Experiment gives Mg0.5Zn0.5O (alloy, P63mc) a band gap of 4.5 eV (film). We ran HSE06@PBE on a (11-20) slab of ordered Mg0.5Zn0.5O in P3m1, trigonal (film 9.8 angstroms in thickness) and found that its theoretical band-gap energy is 3.9 eV.
When In3GaPSb3 in Pmm2 is calculated with r2SCAN (remark: doubtful: so small a gap may close between the k-points), the theoretical band-gap energy is 0.1 eV.